DFT results

DFT (PBEsol) predicts that Ti4HfN in C2/c, #15 has an atomic volume of 15.4 Å3/atom.

SevenNet-0 (machine-learned potential) gives Cd5MgSe3Te3 in Pm, #6 a formation enthalpy of -0.64 eV per atom.

DFT (PBEsol) predicts that CrW4NbTiTa in R-3m, #166 (ordered R-3m structure with 100% unlike-atom pairs) has a N(E) within ~0.4 eV of EF of 0.855 states/eV per atom, a G_Hill of 83.58 GPa, a Young's modulus (Voigt–Reuss–Hill average) of 225.4 GPa, a highest Gamma-point phonon wavenumber of the calculated cell of 287.6 cm^-1, an energy relative to the R3m ordering of -0.411 meV per atom and a VRH Poisson's ratio of 0.348.

DFT (PBEsol) gives simple cubic As an atomic volume of 19.6 Å3/atom. When As (R-3m) is measured, the volume is 21.52 Å³/atom (299 K, diffraction).